First-principles data

a LaPd6Cu6(031) slab [Immm, no. 71] was studied in r²SCAN, where its surface energy equals 1.6 J/m².
Within r²SCAN, Ti3WC4 [I4/mmm, no. 139] is found to have an elongation of the equilibrium shape of 1.01, a flatness of the equilibrium shape of 1, a mean surface energy of the equilibrium shape of 1.618 J/m², a formation energy of a 5 nm particle of -0.639 eV per atom and a sphericity of the equilibrium shape of 0.81.
Ba2YCoO5 [P21/c] was studied in r²SCAN, where its bulk modulus equals 88 GPa.
Within r²SCAN, Ba24Zr5MoO36 [P-3] is found to have a shear modulus of 39 GPa and a Young's modulus of 100 GPa.
Within r²SCAN, a neutral vacancy on the Nd sublattice in Nd11Ir4Tl9 [Cmmm, no. 65] (remark: 4f moments left out) is found to have a change of the net moment by a vacancy of 0.00 μB.
Within r²SCAN, a ThFe2SiC(132) slab [Cmcm, no. 63] is found to have a surface energy of 2.0 J/m².
Experimentally, Ga4As3P (alloy, F-43m) has a band gap of 1.72 eV (film, photoluminescence). Ga4As3P [P-43m, no. 215] was studied in HSE06 with spin-orbit coupling, where its band gap with spin-orbit coupling in HSE06 equals 1.63 eV, its split-off energy of the valence edge in HSE06 equals 0.307 eV, its spin splitting at the valence edge in HSE06 equals 0.000 meV, its spin splitting at the conduction edge in HSE06 equals 0.000 meV, its linear coefficient of the conduction edge's spin splitting in HSE06 equals 0.00 eV Å and its share of Rashba's pattern in the conduction edge's spins in HSE06 equals 0.00 %.
Within r²SCAN, a ZrNbCo4(331) slab [F-43m, no. 216] is found to have a surface energy of 2.5 J/m².
Ruddlesden-Popper K3Zn2F7 was studied in HSE06, where its computed band gap equals 6.6 eV.
A neutral vacancy on the Cu sublattice in CuHg2InS4 [Pmn2_1, no. 31] (Cu-rich limit) was studied in r²SCAN, where its formation energy equals 1.1 eV.
an inverse spinel NiAl2O4(001) slab [Imma, no. 74] was studied in r²SCAN, where its ionization energy equals 8.2 eV.
Ta11V4 [P42/mnm] was studied in MS2, where its magnetic moment equals 0.0 μB per atom.
Within rev-vdW-DF2, Ge3SeS2 [P3m1, no. 156] is found to have a density of 4.67 g/cm³ and an energy above competing phases of 27 meV/atom.
Within r²SCAN, RhSnS [P2_1/c, no. 14] is found to have a density of 7.49 g/cm³, an energy above competing phases of -5 meV/atom and a cohesive energy of 4.49 eV/atom.
Within r²SCAN, Nb8W [I4/mmm, no. 139] is found to have an elongation of the equilibrium shape of 1.05, a flatness of the equilibrium shape of 1, a mean surface energy of the equilibrium shape of 2.37 J/m², a formation energy of a 5 nm particle of 0.324 eV per atom and a sphericity of the equilibrium shape of 0.95.
Hf2MnSi2 [P4/mbm, no. 127] was studied in r²SCAN, where its density equals 9.51 g/cm³, its energy above competing phases equals 53 meV/atom, its cohesive energy equals 5.78 eV/atom and its states at Fermi level equals 0.42 per eV per atom.
Within r²SCAN+U, CuMg2V2O8 [P2_1/c, no. 14] is found to have a formation energy of -2.4 eV per atom.
Within r²SCAN, Ti3ReRh2 [P4/mmm, no. 123] is found to have a density of 9.97 g/cm³, an energy above competing phases of 7 meV/atom and a states at Fermi level of 0.59 per eV per atom.
Within r²SCAN, Li4TeO5 [P-1, no. 2] is found to have a depth of the self-trapped hole's level of 2.69 eV and a hole self-trapping energy of 1.03 eV.
Within r²SCAN, the (131) surface of CrMnB3 [Cmcm] (no spin) is found to have a surface energy of 1.9 J/m².
In experiments on YB2C2 (P4/mbm), the shear modulus is 87 GPa (polycrystal) and the Young's modulus is 207 GPa (polycrystal). YB2C2 [P4/mbm, no. 127] was studied in PBEsol, where its shear modulus equals 132 GPa and its Young's modulus equals 321 GPa.
Within r²SCAN, LaVN3 [P1] is found to have a formation energy of -1.3 eV per atom.
Experimentally, MoSe2 (P63/mmc) has a density of 6.9 g/cm³ and a cohesive energy of 4.55 eV per atom (heats of formation). 2H-MoSe2 was studied in r²SCAN+rVV10, where its density equals 6.81 g/cm³, its energy above competing phases equals -241 meV/atom and its cohesive energy equals 4.56 eV/atom.
Within HSE06 (on a learned potential's structures, which DFT didn't relax again where its forces were small, with any size correction from that potential's own relaxations, and in HSE06's lattice), inverse spinel Zn2SnO4 [Imma] is found to have a migration barrier for interstitial H along the easiest path, by HSE06 of 0.209 eV.